DFT results

Formula	Space group	Case	measured	Theory	Remark	Result
heazlewoodite (Ni3S2)	-	(0001) slab, film thickness 4.7 Å	-	PBEsol	-	DOS within ~0.2 eV of E_F 1.260 states/eV per atom
Al	Fm-3m	neutral Al vacancy, 27-atom cell	-	PBEsol	-	average outward displacement of the defect's nearest neighbors -0.034 Å; maximum host-atom displacement 0.034 Å
2H-WS2	P63/mmc	-	a = 3.153, c = 12.323 Å (2H, X-ray diffraction), density 7.6 g/cm³ (hexagonal, 298 K)	rev-vdW-DF2	-	a 3.171 Å; lattice constant c 12.40 Å; density ρ 7.628 g/cm³; average nearest-neighbor distance 2.417 Å; average layer spacing d_avg 6.198 Å
ordered Sn0.5Ge1.5SiN4	Pm, monoclinic	neutral V_N (site 8 of 8), 28-atom cell, μ_i = μ_i(pure element)	-	r2SCAN+D3(BJ)-ATM	doubtful: it includes the strain energy of another functional's geometry	ΔE_f 4.66 eV
Fe2BaPAs	I4mm, tetragonal	(100) slab, film thickness 7.7 Å	-	revPBE	doubtful	workfunction 3.66 eV
Mn2Cu3	C2/m	(100) surface, 11.0 Å film	-	PBEsol	-	average nearest-neighbor distance 2.506 Å; vertical distance between the film's topmost and bottommost nuclei 10.02 Å; separation of the closest pair of atoms 2.483 Å
ZnCd2S3	C2, monoclinic	(100) slab, film thickness 6.0 Å	-	PBEsol	-	IP 5.96 eV
TiN	-	(001) slab, film thickness 10.6 Å	-	PBE	-	average nearest-neighbor distance 2.080 Å; vertical distance between the film's topmost and bottommost nuclei 8.627 Å; separation of the closest pair of atoms 2.009 Å
SiGe11	P3m1, trigonal	-	-	PBE	-	a 4.046 Å; lattice constant c 19.98 Å
ZnCsBP2O8	P-1, triclinic	-	-	HSE06@PBE	-	calculated max. energy gap near E_F 7.306 eV; calculated HOMO-LUMO energy gap ΔE_HL 7.306 eV
MoW2	C2/m, monoclinic	-	-	PBE	-	DOS within ~0.2 eV of E_F 0.509 states/eV per atom
PbCoNb	F-43m, cubic	(110) slab, film thickness 10.6 Å	-	PBE	-	IP 4.23 eV
ordered Sn0.5Ge0.5O2	P-421m, tetragonal	(100) slab, film thickness 7.0 Å	-	LDA	-	electron affinity 6.88 eV
zinc-blende CdTe	F-43m	(110) surface, 7.0 Å film	ionisation energy 5.78 eV ((110) face, photothreshold)	HSE06	-	IP 5.79 eV
Cu2Ni	Immm, orthorhombic	(001) slab, film thickness 11.2 Å	-	WC	-	workfunction 4.48 eV
h-MgO	-	-	MgO (cubic, Fm-3m): band gap 7.5 eV	PBE+D4	-	calculated band gap E_g 3.15 eV